Compound  Space group  Case  measured  Functional  Remark  Cell volume per atom [Å3/atom]
tetragonal FePdAl2  P4/mmm  -  -  hybrid DFT (HSE06)  -  13
C4H11NO2Te  Pmn21  at 6 GPa  -  PET-OMAD-S+D3(BJ) (machine-learned potential)  -  7
orthorhombic WAs  Pnma  -  -  hybrid DFT (HSE06)  -  16
trigonal CdZn2O3  P3m1  under biaxial strain of +0.75% in the (10-10) plane  -  MACE-MPA-0 (machine-learned potential)  -  14
Mo4Ru3Ni3  P3m1  -  -  DFT-PBEsol  -  13
monoclinic La2In2SeS5  Cm  -  -  HSE06+D3  -  28
Hg2CuTi-type Mn2CoGe  -  -  -  DFT-PBEsol  doubtful  11
CdGePSb  I212121  -  -  DFT (r2SCAN)  -  27
orthorhombic Co2Zn2SnSi  Amm2  -  -  DFT (r2SCAN)  -  15
Hg2Mg3Se4Te  Imm2  -  -  DFT (r2SCAN)  -  29
TaVSi3C5  Cm  -  -  DFT (r2SCAN)  -  11
trigonal Zr3TiC2Sn2  P3m1  +1.2% axial strain in the [11-20] direction  -  DFT (r2SCAN)  -  17
tetragonal BeHg2ZnTe4  P-4m2  -  -  PET-MAD-S 1.6+D3(BJ) (machine-learned potential)  -  30
monoclinic Mn2PtNi6  C2/m  -  -  SevenNet-0 (machine-learned potential)  -  12
orthorhombic AgAu2Al3In  Amm2  -  -  PET-OMAD-S (machine-learned potential)  -  17
FrK2Hg3Sb2  R-3m  -  -  PET-MAD-S 1.6 (machine-learned potential)  -  35
monoclinic PdAgBr6  C2/m  -  -  rev-vdW-DF2  -  28
monoclinic SrCaMg4O6  C2/m  -  -  DFT (r2SCAN)  -  12
tetragonal V7Sn  I4/mmm  -  -  MACE-MPA-0 (machine-learned potential)  -  14
tetragonal VPt8  I4/mmm  -  -  PET-OMat-S (machine-learned potential)  -  15
monoclinic NiAu2  C2/m  under 16 GPa pressure  -  hybrid DFT (HSE06)  doubtful: the cell isn't fully relaxed  14
orthorhombic Sr2Fe4GeP3  Amm2  -  -  DFT (r2SCAN)  -  17
Cr5W4  P-3m1  -  -  DFT (r2SCAN)  -  13
L10 VRh  -  under 6 GPa pressure  VRh (P4/mmm) at ambient pressure: volume = 13.58 Å³/atom (diffraction)  DFT-PBEsol  -  13